First-principles data

| crystal | symmetry | case | method | remark | result | expt. |
|---|---|---|---|---|---|---|
| tungsten molybdenum nitride WMo2N3 | C2/m | C2/m order with 50% unlike pairs | r²SCAN | - | density of electronic states g(E) within roughly 0.4 eV on either side of the Fermi level 0.444 states/eV per atom; total energy minus that of the C2/m configuration in which 33% of pairs are unlike -0.746 meV atom⁻¹ | - |
| platinum palladium nickel silicide Pt3Pd4NiSi8 | Pm | -3% uniaxial strain along [100] | r²SCAN | - | density of electronic states g(E) within roughly 0.4 eV on either side of the Fermi level 0.247 states/eV per atom | - |
| hafnium tantalum vanadium sulfide HfTaV2S8 | P2/m | - | PBE | doubtful: the cells may be in different spin or electronic states, so their differences needn't come from the stated change | density of electronic states g(E) within roughly 0.4 eV on either side of the Fermi level 0.485 states/eV per atom | - |
| Hf3TaTi2N6 | C2/m | - | PBEsol | - | density of electronic states g(E) within roughly 0.4 eV on either side of the Fermi level 0.408 states/eV per atom | - |
| titanium cobalt silicide TiCo6Si6 | P6/mmm | - | LDA | - | density of electronic states g(E) within roughly 0.4 eV on either side of the Fermi level 0.649 states/eV per atom; largest on-site spin moment 0.000 μB | - |
| zinc iron nickel oxide ZnFeNiO4 | Imma | +1% biaxial strain in the (100) plane | PBE | - | density of electronic states g(E) within roughly 0.4 eV on either side of the Fermi level 0.433 states/eV per atom; largest on-site spin moment 1.318 μB; E(ε) − E(0) 1.634 meV atom⁻¹; average in-plane stress (tensile positive) 2.653 GPa | - |
| B13C2 | R-3m | -1.5% biaxial strain in the (10-10) plane | PBE | - | density of electronic states g(E) within roughly 0.4 eV on either side of the Fermi level 0.201 states/eV per atom; E(ε) − E(0) 5.995 meV atom⁻¹; average in-plane stress (tensile positive) -8.090 GPa | - |
| ReMoS2Se2 | Cm | - | PBE+D3(BJ) | - | density of electronic states g(E) within roughly 0.4 eV on either side of the Fermi level 0.402 states/eV per atom | - |
| ordered W0.375Mo0.625N | P-6m2 | at 2 GPa | r²SCAN | - | density of electronic states g(E) within roughly 0.4 eV on either side of the Fermi level 0.360 states/eV per atom | - |
| TiCrN2 | P-3m1 | +1% biaxial strain in the (0001) plane | PBE | - | density of electronic states g(E) within roughly 0.4 eV on either side of the Fermi level 0.513 states/eV per atom; electron spin polarization in an energy window around E_F 28.04 %; largest on-site spin moment 2.473 μB | - |
| niobium zirconium chromium nitride NbZrCrN3 | I4mm | +1% biaxial strain in the (001) plane | PBE | - | density of electronic states g(E) within roughly 0.4 eV on either side of the Fermi level 0.408 states/eV per atom; E(ε) − E(0) 3.456 meV atom⁻¹; average in-plane stress (tensile positive) 5.092 GPa | - |
| zirconium tin sulfide ZrSnS4 | C2/m | - | PBE+D3(BJ) | - | density of electronic states g(E) within roughly 0.4 eV on either side of the Fermi level 0.113 states/eV per atom | - |
| tungsten cobalt nickel silicide W8CoNiSi2 | P422 | - | optB88-vdW | - | density of electronic states g(E) within roughly 0.4 eV on either side of the Fermi level 0.556 states/eV per atom | - |
| ordered Mg0.5Cd0.5Ti2O4 | F-43m | on the lattice of MgNiTi4O8 | PBE | - | density of electronic states g(E) within roughly 0.4 eV on either side of the Fermi level 0.495 states/eV per atom; electron spin polarization in an energy window around E_F 2.42 %; largest on-site spin moment 0.465 μB | - |
| Sn2WZrSe4S4 | C2/m | +1.5% biaxial strain in the (100) plane, other dimensions held | r²SCAN | doubtful: the average over energy may be far from the value at the Fermi level itself, and can even change the other way | density of electronic states g(E) within roughly 0.4 eV on either side of the Fermi level 0.387 states/eV per atom | - |
| Nb-Mo-Ru-Co compound Nb3MoRu5Co3 | Pmm2 | -1% uniaxial strain along [001] | PBE | - | density of electronic states g(E) within roughly 0.4 eV on either side of the Fermi level 1.100 states/eV per atom; E(ε) − E(0) 0.979 meV atom⁻¹; axial stress under uniaxial loading (tensile positive) -1.784 GPa | - |
| tungsten molybdenum rhenium sulfide W2MoReS8 | P-6m2 | - | PBE+D3(BJ) | - | density of electronic states g(E) within roughly 0.4 eV on either side of the Fermi level 0.256 states/eV per atom; electron spin polarization in an energy window around E_F 12.01 %; largest on-site spin moment 0.265 μB | - |
| Mg-Ir-Ga compound MgIr6Ga6 | P6/mmm | - | PBE | - | density of electronic states g(E) within roughly 0.4 eV on either side of the Fermi level 0.619 states/eV per atom | - |
| Ir-Ni-Ag-Al compound Ir2NiAgAl8 | C222 | - | r²SCAN | - | density of electronic states g(E) within roughly 0.4 eV on either side of the Fermi level 0.399 states/eV per atom | - |
| zirconium tantalum carbide Zr2Ta5C7 | C2/m | -0.8% uniaxial strain along [001] | PBEsol | - | density of electronic states g(E) within roughly 0.4 eV on either side of the Fermi level 0.291 states/eV per atom; E(ε) − E(0) 1.315 meV atom⁻¹; axial stress under uniaxial loading (tensile positive) -4.615 GPa | - |
| ZrMoN2 | P-6 | - | PBEsol | doubtful | density of electronic states g(E) within roughly 0.4 eV on either side of the Fermi level 0.204 states/eV per atom | - |
| Co3NiSi8 | C2/m | - | r2SCAN+rVV10 | - | density of electronic states g(E) within roughly 0.4 eV on either side of the Fermi level 0.262 states/eV per atom | - |
| tungsten hafnium silicide W4Hf3Si5 | Cm | - | PBE | - | density of electronic states g(E) within roughly 0.4 eV on either side of the Fermi level 0.503 states/eV per atom | - |
| ScMn6Sn6 | P6/mmm | spins ferromagnetic | r²SCAN | - | density of electronic states g(E) within roughly 0.4 eV on either side of the Fermi level 0.501 states/eV per atom; electron spin polarization in an energy window around E_F -14.64 %; largest on-site spin moment 2.587 μB | ScMn6Sn6 (P6/mmm): ordered moment 2.15 μB (powder, for Mn, 2 K, neutron diffraction) |
| Ta5SiC6 | P31m | - | PBEsol | - | density of electronic states g(E) within roughly 0.4 eV on either side of the Fermi level 0.351 states/eV per atom | - |
| cobalt nickel silicide Co2Ni3Si10 | Immm | -2% biaxial strain in the (001) plane | r²SCAN | - | density of electronic states g(E) within roughly 0.4 eV on either side of the Fermi level 0.144 states/eV per atom | - |
| Hf5N5O2 | C2/m | +1.6% biaxial strain in the (001) plane, other dimensions held | PBE | - | density of electronic states g(E) within roughly 0.4 eV on either side of the Fermi level 0.116 states/eV per atom; E(ε) − E(0) 11.07 meV atom⁻¹; average in-plane stress (tensile positive) 9.338 GPa | - |
| Sn4Si4C5Ge3 | P3m1 | - | r²SCAN | - | density of electronic states g(E) within roughly 0.4 eV on either side of the Fermi level 0.171 states/eV per atom | - |
| scandium cobalt silicide ScCoSi | Pnma | - | PBEsol | - | density of electronic states g(E) within roughly 0.4 eV on either side of the Fermi level 0.581 states/eV per atom | - |
| spinel Cr2HgS4 | - | -3% uniaxial strain along [001], other dimensions held | LDA | - | density of electronic states g(E) within roughly 0.4 eV on either side of the Fermi level 0.128 states/eV per atom; electron spin polarization in an energy window around E_F 26.51 %; largest on-site spin moment 2.937 μB | Cr2HgS4 (Fd-3m): ordered moment 2.7 μB (for Cr, give or take 0.1, at 1.5 K, by neutron diffraction, on a powder) |
| ZrTi5N6 | C2/m | +2.4% uniaxial strain along [010], other dimensions held | r²SCAN | - | density of electronic states g(E) within roughly 0.4 eV on either side of the Fermi level 0.401 states/eV per atom | - |
| hafnium zirconium vanadium telluride Hf2ZrVTe8 | P-3m1 | - | PBE+D3(BJ) | - | density of electronic states g(E) within roughly 0.4 eV on either side of the Fermi level 0.454 states/eV per atom; electron spin polarization in an energy window around E_F 34.87 %; largest on-site spin moment 1.422 μB | - |